Computed values

Cu₂Al₃ in #164, (101̄0)-plane biaxial strain: +1.6% / r²SCAN / lattice constant c: 5.070 Å / density: 4.659 g/cm³ / mean distance to the nearest neighbour: 2.486 Å / shortest distance from Cu to its first shell of neighbours: 2.481 Å / longest distance from Cu to its first shell of neighbours: 2.915 Å / strain normal to the (10-10) plane: -1.030 % [lab value: unstrained Cu2Al3 (P-3m1): a = 4.106, c = 5.094 Å (powder)]
Ba₅In in #123, uniaxial [100] strain of +2% / r²SCAN / lattice constant c: 17.91 Å / density: 3.854 g/cm³ / mean distance to the nearest neighbour: 4.008 Å / shortest distance from In to its first shell of neighbours: 3.664 Å / longest distance from In to its first shell of neighbours: 3.664 Å / mean transverse strain: -0.513 %
Tl2Te in P-3m1, +3% biaxial strain in the (0001) plane / HSE / lattice constant c: 5.361 Å / density: 7.804 g/cm³ / mean distance to the nearest neighbour: 3.280 Å / shortest distance from Tl to its first shell of neighbours: 3.280 Å / longest distance from Tl to its first shell of neighbours: 3.584 Å / strain normal to the (0001) plane: -4.846 %
Hf₄AgIn₃ in #139, (100)-plane biaxial strain: +3% / r²SCAN / lattice constant c: 18.07 Å / density: 11.39 g/cm³ / mean distance to the nearest neighbour: 3.063 Å / shortest distance from Hf to its first shell of neighbours: 3.057 Å / longest distance from Hf to its first shell of neighbours: 3.205 Å / strain normal to the (100) plane: -3.315 %
Mg2GaAl3O8 in R3m, -2.4% biaxial strain in the (10-10) plane / HSE / lattice constant c: 13.81 Å / density: 4.196 g/cm³ / mean distance to the nearest neighbour: 1.867 Å / shortest distance from Mg to its first shell of neighbours: 1.895 Å / longest distance from Mg to its first shell of neighbours: 2.024 Å / strain normal to the (10-10) plane: 1.718 %
CaWMnP₂ in #119, uniaxial [100] strain of -2% / GGA-PBEsol / lattice constant c: 10.67 Å / density: 6.998 g/cm³ / mean distance to the nearest neighbour: 2.499 Å / shortest distance from W to its first shell of neighbours: 2.364 Å / longest distance from W to its first shell of neighbours: 2.372 Å / mean transverse strain: 1.129 %
MgCdSeTe in R3m, +2% biaxial strain in the (10-10) plane / HSE / lattice constant c: 22.19 Å / density: 4.530 g/cm³ / mean distance to the nearest neighbour: 2.695 Å / shortest distance from Cd to its first shell of neighbours: 2.690 Å / longest distance from Cd to its first shell of neighbours: 2.805 Å / strain normal to the (10-10) plane: -1.859 %
Co₂AlSn₂ in #164, (101̄0)-plane biaxial strain: -1% / r²SCAN / lattice constant c: 5.175 Å / density: 8.121 g/cm³ / mean distance to the nearest neighbour: 2.519 Å / shortest distance from Sn to its first shell of neighbours: 2.519 Å / longest distance from Sn to its first shell of neighbours: 3.003 Å / strain normal to the (10-10) plane: 0.845 %
KBrF2 in R-3m / HSE (remark: doubtful: two programs disagree under PBEsol) / lattice constant c: 18.28 Å
BiNi₂GaO₆ in #146, (112̄0)-plane biaxial strain: -3.6% / HSE / lattice constant c: 13.47 Å / density: 8.021 g/cm³ / mean distance to the nearest neighbour: 1.916 Å / shortest distance from Ni to its first shell of neighbours: 1.817 Å / longest distance from Ni to its first shell of neighbours: 2.167 Å / strain normal to the (11-20) plane: 3.086 %
Be8CoIrAl2 in P-4m2, +0.5% uniaxial strain along [100] / r²SCAN / lattice constant c: 12.03 Å / density: 5.715 g/cm³ / mean distance to the nearest neighbour: 2.233 Å / shortest distance from Al to its first shell of neighbours: 2.457 Å / longest distance from Al to its first shell of neighbours: 2.646 Å / mean transverse strain: -0.063 %
Pt5CuP in P4/mmm, -2.4% uniaxial strain along [100] / r²SCAN / lattice constant c: 6.978 Å / density: 17.14 g/cm³ / mean distance to the nearest neighbour: 2.506 Å / shortest distance from Cu to its first shell of neighbours: 2.727 Å / longest distance from Cu to its first shell of neighbours: 2.817 Å / mean transverse strain: 1.049 %
Sc₄PdCu₂Ga in #166, (112̄0)-plane biaxial strain: +0.5% / r²SCAN / lattice constant c: 22.92 Å / density: 5.623 g/cm³ / mean distance to the nearest neighbour: 2.822 Å / shortest distance from Cu to its first shell of neighbours: 2.809 Å / longest distance from Cu to its first shell of neighbours: 3.334 Å / strain normal to the (11-20) plane: -0.412 %
Ir₂SnB₂ in #139 / r²SCAN (remark: doubtful) / lattice constant c: 12.06 Å
K2MoOCl5 in I4mm, -2% uniaxial strain along [100] / r²SCAN / lattice constant c: 9.480 Å / density: 2.667 g/cm³ / mean distance to the nearest neighbour: 2.477 Å / shortest distance from Cl to its first shell of neighbours: 2.399 Å / longest distance from Cl to its first shell of neighbours: 2.527 Å / mean transverse strain: 0.580 %
ordered Sn₀.₅Ge₀.₅Se in #166, uniaxial [112̄0] strain of +2% / r²SCAN / lattice constant c: 40.18 Å / density: 5.837 g/cm³ / mean distance to the nearest neighbour: 2.890 Å / shortest distance from Sn to its first shell of neighbours: 2.973 Å / longest distance from Sn to its first shell of neighbours: 2.993 Å / mean transverse strain: -0.546 %
Ag₅Cu₃ in #107, uniaxial [100] strain of -3% / r²SCAN / lattice constant c: 15.48 Å / density: 10.05 g/cm³ / mean distance to the nearest neighbour: 2.647 Å / shortest distance from Ag to its first shell of neighbours: 2.588 Å / longest distance from Ag to its first shell of neighbours: 2.974 Å / mean transverse strain: 1.315 %
Sn₂Ge₃SSe₄ in #160, (101̄0)-plane biaxial strain: +2.4% / HSE / lattice constant c: 54.06 Å / density: 5.301 g/cm³ / mean distance to the nearest neighbour: 2.662 Å / shortest distance from Se to its first shell of neighbours: 2.622 Å / longest distance from Se to its first shell of neighbours: 3.171 Å / strain normal to the (10-10) plane: -1.679 %
WNi₄ in #87, (110)-plane biaxial strain: +3% / r²SCAN / lattice constant c: 3.623 Å / density: 11.89 g/cm³ / mean distance to the nearest neighbour: 2.503 Å / shortest distance from W to its first shell of neighbours: 2.507 Å / longest distance from W to its first shell of neighbours: 2.592 Å / strain normal to the (110) plane: -3.120 % [lab value: unstrained WNi4 (β, D1a MoNi4-type, I4/m): a = 5.73, c = 3.533 Å]
ZrMn₂Pd₉ in #123, uniaxial [100] strain of -1.2% / GGA-PBEsol / lattice constant c: 11.68 Å / density: 10.89 g/cm³ / mean distance to the nearest neighbour: 2.721 Å / shortest distance from Pd to its first shell of neighbours: 2.692 Å / longest distance from Pd to its first shell of neighbours: 2.804 Å / mean transverse strain: 0.473 %
hcp Lu, uniaxial [112̄0] strain of -1.5% / r²SCAN / lattice constant c: 5.462 Å / density: 10.10 g/cm³ / mean distance to the nearest neighbour: 3.393 Å / shortest distance from Lu to its first shell of neighbours: 3.393 Å / longest distance from Lu to its first shell of neighbours: 3.504 Å / mean transverse strain: 0.344 % [lab value: unstrained Lu (P63/mmc): a = 3.505, c = 5.549 Å, density 9.842 g/cm³ (293 K, X-ray)]
Ni₆CuAgGa₄ in #139, (100)-plane biaxial strain: +3% / r²SCAN / lattice constant c: 18.48 Å / density: 8.915 g/cm³ / mean distance to the nearest neighbour: 2.444 Å / shortest distance from Ag to its first shell of neighbours: 2.605 Å / longest distance from Ag to its first shell of neighbours: 3.105 Å / strain normal to the (100) plane: -2.676 %
C8H6CrS4 in P-1 / r2SCAN+rVV10 (remark: doubtful) / lattice constant c: 11.82 Å
AgZnPO₄ in #82 / HSE (remark: doubtful: two programs disagree under PBEsol) / lattice constant c: 8.189 Å
ZrTa2C3 in I4/mmm, -1.2% uniaxial strain along [100] / r²SCAN / lattice constant c: 13.62 Å / density: 11.64 g/cm³ / mean distance to the nearest neighbour: 2.238 Å / shortest distance from Ta to its first shell of neighbours: 2.225 Å / longest distance from Ta to its first shell of neighbours: 2.269 Å / mean transverse strain: 0.273 %
V₃As₂ in #83, (110)-plane biaxial strain: -3% / GGA-PBEsol / lattice constant c: 3.152 Å / density: 7.391 g/cm³ / mean distance to the nearest neighbour: 2.422 Å / shortest distance from As to its first shell of neighbours: 2.365 Å / longest distance from As to its first shell of neighbours: 2.720 Å / strain normal to the (110) plane: 2.462 % [lab value: unstrained V3As2 (P4/m): a = 9.413, c = 3.336 Å (single crystal, X-ray diffraction)]
TeO₂ in #113 / r2SCAN+D3(BJ) (remark: doubtful) / lattice constant c: 4.351 Å
LiIn₃P₂Te₂ in #115 / GGA-PBEsol (remark: doubtful) / lattice constant c: 12.48 Å / mean distance from the Li site to its 4 nearest neighbours: 2.694 Å
Sr2IrO4 in P4/mmm, -1% biaxial strain in the (100) plane / r²SCAN / lattice constant c: 3.357 Å / density: 6.315 g/cm³ / mean distance to the nearest neighbour: 2.125 Å / shortest distance from Ir to its first shell of neighbours: 1.912 Å / longest distance from Ir to its first shell of neighbours: 1.912 Å / strain normal to the (100) plane: 0.370 %
La₂Pt₈NiPd in #191, (101̄0)-plane biaxial strain: -1% / r²SCAN / lattice constant c: 17.13 Å / density: 15.42 g/cm³ / mean distance to the nearest neighbour: 2.695 Å / shortest distance from Pd to its first shell of neighbours: 2.687 Å / longest distance from Pd to its first shell of neighbours: 2.698 Å / strain normal to the (10-10) plane: 1.002 %
Rh₄CuAl₃ in #166, uniaxial [11̄00] strain of +0.5% / r²SCAN / lattice constant c: 20.56 Å / density: 8.818 g/cm³ / mean distance to the nearest neighbour: 2.546 Å / shortest distance from Al to its first shell of neighbours: 2.530 Å / longest distance from Al to its first shell of neighbours: 3.007 Å / mean transverse strain: -0.140 %
double perovskite Sr2AlTaO6 in Fm-3m / HSE / lattice constant c: 7.785 Å / density: 6.746 g/cm³ / mean distance to the nearest neighbour: 2.089 Å